DFT results

Ni3TeP3Cl3 (R3), -1.6% uniaxial strain along [0001]
functional: PBE+D3(BJ)
volume: 19.5 Å^3/atom

Li7O6Ta (R3), -0.75% uniaxial strain along [1-100]
functional: PET-OMat-S (machine-learned potential)
volume: 9.4 Å^3/atom

4H-CSi, +4.5% biaxial strain in the (0001) plane
functional: revPBE
volume: 11.6 Å^3/atom
experimental value: unstrained CSi (R3m): volume 10.33 Å³/atom (diffraction)

MgO3Zn2 (Imm2), at 15 GPa
functional: r²SCAN
volume: 10.8 Å^3/atom